Calculated properties

[PET-MAD-S 1.6 (machine-learned potential)] Ca2Zn2CuAl (Cmcm): atomic volume = 19.2 Å³/atom
[r2SCAN meta-GGA] Ca4Cu2SO5 (C2/m): atomic volume = 15.0 Å³/atom
[PET-OMat-S (machine-learned potential)] KSrSb (P63/mmc): atomic volume = 36.1 Å³/atom
[PET-OMAD-S (machine-learned potential)] ZrPt6Cu (P4/mmm): atomic volume = 15.0 Å³/atom
[r2SCAN meta-GGA] CaMnIrO4 (P2/m): atomic volume = 12.3 Å³/atom
[PET-MAD-S 1.6 (machine-learned potential)] Zr4Ti4Zn4Ga3Si (I222): atomic volume = 16.8 Å³/atom
[r2SCAN meta-GGA] Ta5Pt (Cmmm): atomic volume = 17.4 Å³/atom
[r2SCAN meta-GGA] CaIrAl6 (P4/mmm): atomic volume = 19.2 Å³/atom
[HSE06 hybrid DFT] Ta10IrPd (P-1): atomic volume = 17.3 Å³/atom
[HSE06 hybrid DFT] MgAlGaO4 (Imma): atomic volume = 9.9 Å³/atom
[HSE06 hybrid DFT] BaSrZrTaO6 (F-43m): atomic volume = 13.9 Å³/atom
[PET-OMat-S (machine-learned potential)] gadolinium orthoniobate (C2/c): atomic volume = 13.1 Å³/atom
[DFT (PBEsol)] wurtzite zinc monosulfide (P63mc): atomic volume = 19.2 Å³/atom [experimental value: volume 19.81 Å³/atom (diffraction)]
[DFT (PBEsol)] ordered Mg0.2Cd0.8S0.6Se0.4 (R3m): atomic volume = 25.6 Å³/atom
[DFT (PBEsol)] V2MoMn (Fm-3m): atomic volume = 12.7 Å³/atom
[PET-OMAD-S (machine-learned potential)] Ag2B2SSe3 (P1): atomic volume = 17.7 Å³/atom
[r2SCAN meta-GGA] FrLuS2 (R-3m): atomic volume = 28.6 Å³/atom
[DFT (PBEsol)] Mo2PtPd6 (C2/m): atomic volume = 14.6 Å³/atom
[DFT (PBEsol)] TiCoAl (I4mm): atomic volume = 13.3 Å³/atom
[DFT (PBEsol)] In3WO3F3 (R3): atomic volume = 17.0 Å³/atom
[r2SCAN meta-GGA] HfZrSn (Pnma): atomic volume = 21.9 Å³/atom
[r2SCAN meta-GGA] Ni2SeTe2 (P-1): atomic volume = 20.6 Å³/atom
[PET-OMAD-S (machine-learned potential)] AuPb3 (I-42m): atomic volume = 26.5 Å³/atom [experimental value: volume 26.27 Å³/atom (diffraction)]
[HSE06 hybrid DFT] Pb3TeO4I2 (Amm2): atomic volume = 22.8 Å³/atom